Computed values

DFT-PBE predicts that cubic CaVO3 (remark: doubtful) has a magnetization M of 0.07 μB/atom.
MACE-MPA-0 (machine-learned potential) predicts that Mg3Zn3Al4N8 in C2, monoclinic (+1.5% uniaxial strain along [010]) has an elastic strain energy of 1.279 meV atom⁻¹ and a stress along the uniaxial loading direction (positive for tension) of 2.355 GPa.
DFT (r2SCAN) predicts that NbFeN2 in P-4m2, tetragonal (remark: doubtful) has a density of electronic states g(E) within roughly 0.2 eV on either side of the Fermi level of 0.801 states/eV per atom and an avg. Fermi velocity v_F of 2.693 10⁵ m/s.
DFT (LDA) gives CsCl-type nickel monoaluminide (+1.5% biaxial strain in the (111) plane) a density of electronic states g(E) within roughly 0.2 eV on either side of the Fermi level of 0.405 states/eV per atom, an avg. Fermi velocity v_F of 7.136 10⁵ m/s, an elastic strain energy of 6.603 meV atom⁻¹ and a half-trace of the in-plane stress tensor (compression negative) of 5.935 GPa.
PET-OMat-S+D3(BJ) (machine-learned potential) predicts that W3MoS8 in Imm2, orthorhombic (-2% biaxial strain in the (010) plane) has a volume of 17.1 Å³/atom.
rev-vdW-DF2 predicts that Sn2Si4C3Ge3 in P3m1, trigonal has a formation energy of 0.39 eV atom⁻¹.
DFT (LDA) predicts that TlAlSe2 in I4/mcm (on the lattice of TlGaSe2) has a calculated band-gap energy of 0.16 eV.
DFT (LDA) gives In3GaSe4 in P3m1 (+2.4% uniaxial strain along [1-100]) (remark: doubtful: the gap is so narrow that the bands may be crossed or inverted) a calculated band-gap energy of 0.03 eV.
DFT-PBEsol predicts that Ge5Si in Imm2, orthorhombic (-3% uniaxial strain along [100], other dimensions held) has a ⟨d_NN⟩ of 2.399 Å, a shortest Si nearest-neighbour distance of 2.383 Å and a maximum first-shell Si–neighbour separation r_max of 2.394 Å.
GFN1-xTB (tight binding) gives GeSi5 in I-4m2, tetragonal a volume of 22.3 Å³/atom.
DFT-PBEsol gives a free-standing 2D crystal of HfSnS4 (+4.5% uniaxial strain along a shortest lattice vector, other dimensions held) an ionization potential (IP) of 6.67 eV.
PET-OMat-S (machine-learned potential) predicts that MoSO4 in Cmmm (remark: doubtful: it relaxed to a cell whose proportions differ from the given one's by over 8%; without LO-TO splitting) has a top zone-centre optical mode of 621 cm⁻¹.
As measured, WSi2 (I4/mmm) has a formation enthalpy of -0.324 eV/atom (298 K). DFT-PBEsol predicts that tungsten silicide (WSi2) in P6/mmm, hexagonal has a formation energy of 0.25 eV atom⁻¹.
PBE0 gives zinc gallium sulfide (ZnGa2S4) in P1, triclinic (remark: doubtful: it includes the strain energy of another functional's geometry) an energy relative to the I-4 ordering of 22.09 meV atom⁻¹.
PET-OMat-S (machine-learned potential) predicts that TaNiAl2 in I4/mmm, tetragonal has a formation energy of -0.10 eV atom⁻¹.
DFT (r2SCAN) gives WMoN2 in Pmma, orthorhombic a unit-cell parameter a of 5.735 Å, a b of 2.847 Å, a lattice parameter c of 4.931 Å, a density ρ of 12.70 g/cm^3 and a ⟨d_NN⟩ of 2.172 Å.
hybrid DFT (HSE06) gives CrPtS4 in P2/m, monoclinic (+3% biaxial strain in the (100) plane) a magnetization M of 0.47 μB/atom.
MACE-MPA-0 (machine-learned potential) gives InSc2AlN4 in P3m1, trigonal a lowest zone-center optical phonon frequency (negative if imaginary) of 86.08 cm⁻¹.
DFT-PBEsol gives ScGe2TaO6 in P4/mmm, tetragonal a formation energy of -2.08 eV atom⁻¹.
DFT-PBE gives Sc3RhCo2Sn3 in P-62m, hexagonal a magnetization M of 0.07 μB/atom.
DFT-PBEsol gives Pb7SeTe6 in C2/m a calculated band-gap energy of 0.56 eV.
SevenNet-l3i5 (machine-learned potential) predicts that ZnCo2Ge in Fm-3m has a volume of 11.8 Å³/atom.
DFT (r2SCAN) gives BaSrHf2O6 in P4/mmm, tetragonal (+6.75% shear strain between [001] and [110]) a direction-averaged hole mass m_h (harmonic mean) of 1.346 m0, an elastic strain energy of 18.99 meV atom⁻¹ and a τ_shear of 6.388 GPa.
DFT-PBE gives InAl2SbAs2 in Imm2 a volume of 27.5 Å³/atom.
PBE0@PBE gives orthorhombic strontium zirconium oxide in Pnma, orthorhombic (-1% uniaxial strain along [010]) a calculated min. direct gap of 6.429 eV.
PBE+U predicts that Gd4ZrIn6Al9 in R-3m, rhombohedral has a unit-cell parameter a of 6.325 Å and a lattice parameter c of 37.44 Å.
Experiment gives MgF2 (P42/mnm) a = 4.62 Å (tP6) and a density of 3.2 g/cm³ (polycrystal, hot-pressed). DFT (r2SCAN) predicts that rutile magnesium difluoride has a unit-cell parameter a of 4.605 Å, a lattice parameter c of 3.035 Å, a density ρ of 3.215 g/cm^3, a ⟨d_NN⟩ of 1.972 Å, a shortest Mg nearest-neighbour distance of 1.972 Å and a maximum first-shell Mg–neighbour separation r_max of 1.988 Å.
DFT-PBE gives Li6CdCl8 in Fm-3m a volume of 19.1 Å³/atom.
As measured, KTaO3 (Pm-3m) has a volume of 12.69 Å³/atom (298 K, diffraction). DFT-PBEsol predicts that cubic potassium tantalum oxide has a volume of 12.7 Å³/atom.
DFT-PBE gives HfWO4 in P2_1, monoclinic a lowest zone-center optical phonon frequency (negative if imaginary) of 109.3 cm⁻¹.
AM05 predicts that GeHfO2S in P4/mmm, tetragonal (remark: doubtful) has a direction-averaged hole mass m_h (harmonic mean) of 1.827 m0.
Experimentally, unstrained PbCl2 (Pnma) has a volume of 25.91 Å³/atom (diffraction). DFT-PBE gives PbCl2 in Fm-3m (-1.5% uniaxial strain along [110]) a volume of 29.2 Å³/atom.